rock-salt PbTe (Fm-3m) by optB86b-vdW -> ΔHf -0.39 eV per atom [expt.: formation enthalpy = -16.5 kcal/mol, or -0.358 eV/atom (NaCl type, 298 K)]
orthorhombic LaInO3 (Pnma) by revPBE -> volume 14.8 Å3/atom [expt.: volume = 13.97 Å³/atom (295 K, diffraction)]
LaFe4Sb12 (Im-3) by LAK -> volume 25.3 Å3/atom
fcc Au by PET-OMat, Reuss's bound at 300 K, on a structure that the potential relaxed and DFT didn't -> bulk modulus K 116 GPa [expt.: bulk modulus = 171.7 GPa (298 K, adiabatic, from single-crystal constants)]
orthorhombic nickel silicide (Ni2Si) (Pnma) by vdW-DF3-opt2 -> ΔHf -0.55 eV per atom [expt.: formation enthalpy = -141 kJ/mol (thermochemical value of Oelsen and Samson-Himmelstjerna)]
monoclinic AsNaS2 (P21/c) by revTPSS -> volume 23.8 Å3/atom [expt.: volume = 23.13 Å³/atom (diffraction)]
VAu2 (Cmcm) by B3LYP -> spin moment per V atom 2.49 μB
hexagonal titanium aluminum nitride (Ti2AlN) (P63/mmc) by r²SCAN0 -> modulus of elasticity in shear (isotropic) 145 GPa, E_iso 345 GPa, isotropic transverse contraction ratio 0.189, elastic stiffness coefficient c11 390 GPa, elastic stiffness coefficient c12 78.4 GPa, elastic stiffness coefficient c13 98.9 GPa [expt.: shear modulus = 124 GPa (MAX phase, hexagonal), Young's modulus = 277 GPa (211 MAX phase), Poisson's ratio = 0.18 (MAX phase, hexagonal)]